First-principles data

We ran PET-OMat-S (machine-learned potential) on hexagonal GaNi2Y [P6_3/mmc] and found that its shear modulus (Hill average) is 44.90 GPa, its Young's modulus (Hill average) is 116.6 GPa, its elastic constant C11 is 196.2 GPa, its elastic constant C12 is 88.00 GPa, its elastic constant C13 is 56.48 GPa and its elastic constant C33 is 117.2 GPa.

When triclinic PdCo3Fe [P-1] (under uniaxial strain of +1.5% in the [010] direction) is calculated with MS-B86bl, the calculated band gap is 0.00 eV.

In the lab, Fe17Y2 (R-3m) shows a saturation moment per atom of 1.737 μB (10 K, neutron powder diffraction). When rhombohedral Fe17Y2 [R-3m] is calculated with DFT-HSE06, the net moment is 2.30 μB/atom.

We ran PET-MAD-S 1.6 (machine-learned potential) on Cd5S2SeTe2 [I4mm] and found that its shear modulus (Hill average) is 19.72 GPa, its Young's modulus (Hill average) is 52.05 GPa, its elastic constant C11 is 100.4 GPa, its elastic constant C12 is 40.02 GPa, its elastic constant C13 is 32.49 GPa and its elastic constant C33 is 50.76 GPa.

When monoclinic C4H6Te4 [P2_1/c] is calculated with HSE06+D3(BJ) (remark: doubtful: the cells may differ in a second way, such as a distortion that only some of them made, so their differences needn't come from the stated change), the calculated band gap is 0.00 eV.

We ran DFT-r2SCAN on tetragonal In3KP2Te2 [P-4m2] (remark: without LO-TO splitting) and found that its top optical phonon is 307 cm-1.

When ZrTaSnS6 [Cm] is calculated with rVV10, the bulk modulus is 37 GPa.

We ran r2SCAN+D3(BJ) on cubic RuTiSrBaO6 [F-43m] (under uniaxial strain of +3% in the [111] direction) and found that its net moment is 0.20 μB/atom.

We ran PET-MAD-S 1.6 (machine-learned potential) on Cd4Hg3S6Se [R3m] and found that its volume is 26.2 Å³/atom.

When tetragonal AgAu2Sb [P4/mmm] is calculated with DFT-r2SCAN (remark: doubtful), the mean Fermi velocity is 7.503 10⁵ m/s.

We ran mBJ on rhombohedral RuLaBa2O6 [R-3] (under uniaxial strain of +2% in the [0001] direction) and found that its net moment is 0.30 μB/atom.

We ran DFT-PBEsol on Lu6As2Sb3Bi [C2/m] and found that its energy of formation is -1.09 eV/atom.

We ran DFT-PBEsol on Zr6CSn [R-3] and found that its volume is 20.3 Å³/atom.

We ran DFT-PBEsol on orthorhombic CrRuSb2 [Pmc2_1] (magnetic moments in a 90° spiral) and found that its mean distance to the nearest neighbour is 2.603 Å.

We ran DFT-PBEsol on monoclinic Pd5Ru [C2/m] and found that its volume is 14.3 Å³/atom.

When Br (Cmce) is measured, the volume is 32.57 Å³/atom (123 K, diffraction). When orthorhombic bromine (Br) [Immm] is calculated with r2SCAN+rVV10, the volume is 29.2 Å³/atom.

When monoclinic Ga5InTe3Se3 [Cm] (under biaxial strain of +1% in the (001) plane, other dimensions fixed) is calculated with HSE06+D3(BJ), the calculated smallest direct gap is 1.668 eV.

We ran SevenNet-l3i5 (machine-learned potential) on trigonal Ni2IrV2Si4 [P3m1] (under uniaxial strain of +2% in the [0001] direction) and found that its energy relative to the unstrained cell is 1.321 meV/atom and its uniaxial stress, positive in tension is 1.428 GPa.

When CuCoRhF6 [P312] (spins up-up-down) is calculated with DFT-PBEsol, the largest spin moment on one atom is 2.618 μB and the energy relative to the parallel start is -1.176 meV per Co atom.

When MgTi2O4 [Fd-3m] is calculated with DFT-r2SCAN, the density of states within about 0.4 eV of the Fermi level is 0.588 states/eV per atom.

We ran DFT (LDA) on hexagonal Al2Li3La [P6/mmm] (uniaxially strained by +1% along [11-20], zero transverse strain) and found that its calculated band gap is 0.00 eV.

When In4BNP4 [R3m] is calculated with N12, the calculated band gap is 0.00 eV.

When orthorhombic SnGe3S4 [Pmmm] is calculated with DFT-r2SCAN (remark: doubtful: it includes the strain energy of another functional's geometry), the energy of formation is -0.20 eV/atom.

When orthorhombic CrZrP [Pnma] is calculated with HISS, the density of states within about 0.4 eV of the Fermi level is 0.237 states/eV per atom and the largest spin moment on one atom is 3.508 μB.